Computed values

crystal & symmetry & system & functional & remark & result & experiment \\
\hline
Hf5Te4 & I4/m & Sr substituting for Hf (13-fold site), 1 in 15 & DFT (PBEsol) & - & energy of substitution 1.00 eV & - \\
Hf2RhAu3 & P4mm & (110) surface, 9.8 Å film & hybrid DFT (HSE06) & doubtful: it includes the strain energy of another functional's geometry & specific surface energy 1.46 J/m² & - \\
Ca$_2$Rh(111) surface & Fm$\bar{3}$m & slab thickness = 3.9 Å & MS0 & doubtful: it includes the strain energy of another functional's geometry & specific surface energy 0.54 J/m² & - \\
Y$_4$Cu$_4$O$_4$Se$_3$S & I4mm & - & DFT (PBEsol) & - & polycrystalline longitudinal elastic wave velocity v$_l$ 4.885 km/s; v$_t$ (polycrystal) 2.581 km/s; Debye characteristic temperature from elastic data 344.1 K & - \\
In3GaP4 & I212121 & - & DFT (PBEsol) & - & a-axis length 5.762 angstrom; cell parameter along the b axis 5.776 angstrom; lattice parameter c 23.03 angstrom & - \\
Mn2O3 & Ia-3 & - & DFT (r2SCAN) & - & max. atomic spin moment m$_s$ 3.566 μ_B & Mn2O3 (Pbca): ordered moment 3.5 μB (for Mn, 2 K, neutron powder diffraction) \\
Cu2NbVO6 & R3 & - & DD-RSH-CAM & - & theoretical electronic band gap 1.86 eV & - \\
Ta$_5$Ru & Cmmm & - & DFT-LDA & - & density of electronic states g(E) within roughly 0.2 eV on either side of the Fermi level 0.796 states/eV per atom & - \\
Nb5Pd4Au & P4/mmm & - & DFT-LDA & doubtful: it includes the strain energy of another functional's geometry & heat of formation -0.29 eV per atom & - \\
LaY2Lu3N6 & C2/m & - & PET-MAD-S 1.6 (machine-learned potential) & doubtful: the cell and its end members may not have kept one structure & enthalpy of mixing ΔH$_{mix}$ from the C2/m end members LaY$_5$N$_6$ and LaLu$_5$N$_6$ 7.709 meV/atom & - \\
Ti$_2$VC$_3$(100) surface & I4/mmm & slab thickness = 4.5 Å & DFT (r2SCAN) & doubtful & density of electronic states g(E) within roughly 0.2 eV on either side of the Fermi level 0.420 states/eV per atom & - \\
Sc$_3$GaO & Pm$\bar{3}$m & - & DFT (r2SCAN) & - & density of electronic states g(E) within roughly 0.4 eV on either side of the Fermi level 0.633 states/eV per atom & - \\